Pd₅AuIn₂ in I4/mmm, No. 139 by DFT-r2SCAN => K_0 158 GPa
Ni₃Pt₅ in P4/mmm, No. 123 by DFT-r2SCAN => K_0 243 GPa
La₅YIn₄ in P4/mmm, No. 123 by DFT-r2SCAN => K_0 46 GPa
Ti₂AuZn₂ in P4/mbm, No. 127 by DFT-r2SCAN => K_0 125 GPa
Cu₂MnGeTe₂S₂ in C2, No. 5 by DFT-r2SCAN => K_0 62 GPa
tetragonal YOF in P4/nmm, No. 129 by DFT-r2SCAN => K_0 136 GPa
Ba in Im-3m by DFT-r2SCAN => K_0 8 GPa; vs expt.: bulk modulus = 9.4 GPa (experimental value quoted from the phonon study of Mizuki et al. 1985)
Sr₂Pd₆BAs in R3̄m, No. 166 by DFT-r2SCAN => K_0 105 GPa
SrNi₂B₂ in Cmcm, No. 63 by DFT-r2SCAN => K_0 96 GPa
MgPt₅Te in P4/mmm, No. 123 by DFT-r2SCAN => K_0 182 GPa
In₃Se₄ in P4̄3m, No. 215 by r²SCAN+rVV10 => K_0 30 GPa
C₄H₅LiO₆ in P2₁, No. 4 by r²SCAN+rVV10 => K_0 28 GPa
C₉H₁₄ClNO₄ in P1̄, No. 2 by r²SCAN+rVV10 => K_0 12 GPa
Y₄Ru₂Ag in R3̄m, No. 166 by DFT-r2SCAN => K_0 85 GPa
AgTeOF₃ in P4₂/n, No. 86 by DFT-r2SCAN => K_0 41 GPa
LaPtIn in P6̄2m, No. 189 by DFT-r2SCAN => K_0 94 GPa